Compound  Symmetry  Functional  Calculated E_gap [eV]  experimental value
BiF6K2Tl  #146  hybrid DFT (HSE06)  5.18  -
BaBiNpO2  #1  hybrid DFT (HSE06)  0.00  -
In2MoO8Sn  #65  hybrid DFT (HSE06)  2.26  -
Ag2ClNO3  #62  hybrid DFT (HSE06)  3.25  -
F8HgLi2Sn  #65  DFT (r2SCAN)  3.50  -
InTa5S8  C2/m  hybrid DFT (HSE06)  0.00  -
spinel cobalt(II,III) oxide  -  GW (G0W0@r2SCAN)  1.92  -
SSnTh  #129  hybrid DFT (HSE06)  0.00  -
Sr4Rh2TiO9  P321  hybrid DFT (HSE06)  3.82  -
lanthanum sulfide chloride (LaSCl)  #14  hybrid DFT (HSE06)  3.93  -
BCaMnO4  #62  hybrid DFT (HSE06)  3.46  -
Ba4Sb4Ti  #137  hybrid DFT (HSE06)  1.09  -
Al3F12NaTl2  #166  hybrid DFT (HSE06)  6.95  -
C2H6O2N4  P21/c  hybrid DFT (HSE06)  4.19  -
indium monotelluride (InTe)  #194  GW (G0W0@r2SCAN)  1.26  InTe (P63/mmc): band gap 1.8 eV (film, 2 layers, scanning tunnelling spectroscopy)
CsNi2Se3  #164  hybrid DFT (HSE06)  1.01  -